DFT results

Task: estimate the PBE result for a neutral Hf-on-Si antisite (site 2 of 2) in HfZrSi2O8 (I-4m2) (36-atom cell).
Answer: computed maximum gap around the Fermi energy 4.625 eV and computed gap between the highest occupied and lowest unoccupied levels 4.625 eV

Task: estimate the HSE06@PBE result for trirutile MgSb₂O₆.
Answer: computed maximum gap around the Fermi energy 3.200 eV and computed gap between the highest occupied and lowest unoccupied levels 3.200 eV
As measured, it has an optical gap of 4.05 eV (the middle of three measurements from 3.86 to 4.3 eV, at an unstated temperature).

Q: What does vdW-DF-C09 give for ordered CdAs₀.₅P₁.₅ (C2, monoclinic)?
A: The computed maximum gap around the Fermi energy is 0.755 eV and the computed gap between the highest occupied and lowest unoccupied levels is 0.755 eV.

Q: What does r2SCAN0 give for KI (Immm, orthorhombic) ((110) biaxial strain, ε_∥ = -2.25%)?
A: The computed maximum gap around the Fermi energy is 6.144 eV and the computed gap between the highest occupied and lowest unoccupied levels is 6.144 eV.
When unstrained KI (B1 (NaCl-type), Fm-3m) is measured, the band gap is 6.2 eV.

Task: estimate the r2SCAN result for a neutral In self-interstitial in ScCu₃In₂O₆ (C2/m, monoclinic) (36-atom supercell).
Answer: computed maximum gap around the Fermi energy 1.091 eV and computed gap between the highest occupied and lowest unoccupied levels 0.000 eV

Task: estimate the PBE+D3(BJ) result for ordered GaTe₀.₅Se₀.₅ (R3m, rhombohedral) (ε_biaxial = -0.5%, strain plane (0001) in the ordered-cell basis).
Answer: computed maximum gap around the Fermi energy 0.371 eV and computed gap between the highest occupied and lowest unoccupied levels 0.371 eV
As measured, GaTe0.5Se0.5 (alloy, monoclinic, C2/m) has a band gap of 1.8 eV (nanostructure, photoluminescence).

Task: estimate the PBE result for a Si atom occupying an As lattice site in AlIn₂P₂As (I-4m2, tetragonal) (1 of 5 replaced).
Answer: computed maximum gap around the Fermi energy 0.631 eV and computed gap between the highest occupied and lowest unoccupied levels 0.000 eV

Q: What does HSE06 give for Mn₅O₈ (C2/m, monoclinic) (remark: doubtful: this method may have relaxed the cell to another structure than the given one)?
A: The computed maximum gap around the Fermi energy is 1.160 eV, the computed gap between the highest occupied and lowest unoccupied levels is 1.160 eV and the maximum site-projected spin moment is 3.913 μB.
In the lab, Mn5O8 (C2/m) shows an ordered moment of 2.4 μB (for Mn, 9 K, neutron powder diffraction).